DFT results

formula  space group  case  functional  remark  result  measured
LaCdGa2Al  I-4m2, no. 119  -  DFT (PBEsol)  without LO-TO splitting  ω_max(Γ) 245 1/cm  -
Ti2TaNbCu8  C2/m, no. 12  +1% biaxial strain in the (010) plane  r2SCAN meta-GGA  -  N(E) within ~0.4 eV of E_F 0.422 states/eV per atom; elastic strain energy 2.787 meV/atom; average of the two in-plane principal stresses (tension taken as positive) 3.458 GPa  -
Hg4OTe3  P3m1  -  r2SCAN meta-GGA  -  N(E) within ~0.2 eV of E_F 0.119 states/eV per atom  -
VFeCoIn  F-43m  -  r2SCAN meta-GGA  not the ground state; doubtful  second-order elastic constant C12 121.5 GPa; second-order elastic constant C44 87.33 GPa; maximum atom-resolved spin moment 2.623 Bohr magnetons; Poisson's ratio ν_H in the Hill approximation 0.357; v_L (polycrystal) 4.679 km/s; transverse wave speed c_T in a polycrystalline solid 2.205 km/s  -
Sr2PdPtGe6  Amm2, no. 38  -  HSE06 hybrid DFT  -  cell volume per atom 20.6 Å³/atom  -
CsMg4PAs2  P4/mmm, no. 123  -1% biaxial strain in the (100) plane  DFT (PBEsol)  doubtful  mean high-frequency relative permittivity 7.521; isotropically averaged refractive index n(λ → ∞) 2.742  -
LiCu3  Pm-3m, no. 221  +1.2% shear strain between [110] and [001]  r2SCAN meta-GGA  without LO-TO splitting  ω_max(Γ) 435 1/cm  -
Mg5SSe4  R3m, no. 160  -  DFT (PBEsol)  -  Debye temperature from elastic wave velocities 256.3 K  -
Mn3Sn  Pm-3m, no. 221  -  DFT-LDA  not the ground state  N(E) within ~0.2 eV of E_F 1.012 states/eV per atom; ⟨v_F⟩ 1.695 10⁵ m/s; spin polarisation near the Fermi level -59.54 %; maximum atom-resolved spin moment 3.086 Bohr magnetons  Mn3Sn (P63/mmc): ordered moment = 3 μB (for Mn, by neutron diffraction)
Ga2PN  P4/mmm, no. 123  +2.4% biaxial strain in the (001) plane  HSE06 hybrid DFT  -  calculated electronic band gap 0.00 eV  -
CoPtF6  R-3, no. 148  +1.6% biaxial strain in the (10-10) plane, other dimensions held  SevenNet-l3i5 (machine-learned potential)  without LO-TO splitting  ω_max(Γ) 570 1/cm  -
Mg4AuCu  I422  -  r²SCAN+SOC  -  cell volume per atom 18.8 Å³/atom  -
Mo3Se4TeS  Cm, no. 8  -  HSE06 hybrid DFT  -  calculated electronic band gap 0.66 eV  -
Hf6CdAg5  Cmm2, no. 35  -  DFT (PBEsol)  without LO-TO splitting  ω_max(Γ) 171 1/cm  -
Hf4GaAlN2  P-6m2, no. 187  -  r2SCAN meta-GGA  -  N(E) within ~0.2 eV of E_F 0.303 states/eV per atom  -
Ba6Bi2SbBr3  C2/m, no. 12  -  SevenNet-0 (machine-learned potential)  -  cell volume per atom 42.4 Å³/atom  -
MgZnSSe  R3m, no. 160  -0.8% biaxial strain in the (10-10) plane  DFT (PBEsol)  -  cell volume per atom 22.3 Å³/atom  -
TiV2C  Cmcm, no. 63  -  DFT-LDA  doubtful: it includes the strain energy of another functional's geometry  formation energy from the elements -0.45 eV/atom  -
CaOCl  C2/m, no. 12  -  DFT (PBEsol)  -  formation energy from the elements -2.24 eV/atom  -
GePdNi2Si2  P4mm, no. 99  -  DFT (PBEsol)  -  formation energy from the elements -0.36 eV/atom  -
CeAu2Al  Fm-3m, no. 225  on the lattice of CeAu2In  r2SCAN meta-GGA  -  net spin moment 0.26 μB/atom  -
FeCo2Pb  Fm-3m, no. 225  on the lattice of FeCo2Ge  DFT (PBEsol)  -  N(E) within ~0.2 eV of E_F 1.547 states/eV per atom; ⟨v_F⟩ 1.780 10⁵ m/s; spin polarisation near the Fermi level -75.15 %; maximum atom-resolved spin moment 2.612 Bohr magnetons  -
Ba2HgGe  Fm-3m, no. 225  on the lattice of Sr2HgGe  DFT (PBEsol)  -  N(E) within ~0.2 eV of E_F 0.140 states/eV per atom  -
FeCo4Mn  P6/mmm, no. 191  +2.4% uniaxial strain along [0001]  DFT-LDA  doubtful  N(E) within ~0.2 eV of E_F 1.178 states/eV per atom; spin polarisation near the Fermi level -28.63 %; maximum atom-resolved spin moment 2.555 Bohr magnetons  -
CuAl3Sb2Te2  P-4m2  -  HISS  -  calculated E_g (direct) 1.972 eV; m_h* (harmonic average over directions) 0.279 mₑ  -
Mg3ZnTe4  P-43m  +1.5% biaxial strain in the (111) plane  r2SCAN meta-GGA  without LO-TO splitting  ω_max(Γ) 270 1/cm  -
SiGe9  I-4m2  +1.6% uniaxial strain along [110]  DFT (PBEsol)  doubtful: the gap is so narrow that the bands may be crossed or inverted  calculated E_g (direct) 0.113 eV  -
Ge6SiC  Pm, no. 6  -  DFT (PBEsol)  -  average distance between each Ge atom and its closest neighbour 2.285 Å  -
GaAl4Sb5  I-4m2, no. 119  -  PET-OMAD-S+D3(BJ) (machine-learned potential)  -  bulk elastic modulus 56 GPa  -
WRuCoIr  Pmmm, no. 47  -  PET-OMat-S (machine-learned potential)  -  formation energy from the elements -0.14 eV/atom  -
MgBi2F12  P-1, no. 2  -  rVV10  -  formation energy from the elements -2.26 eV/atom  -
SrCaCdAsSb  Cmc21  -2% uniaxial strain along [100]  DFT (PBEsol)  -  elastic strain energy 2.743 meV/atom; longitudinal stress in uniaxial tension (+) or compression (−) -1.545 GPa  -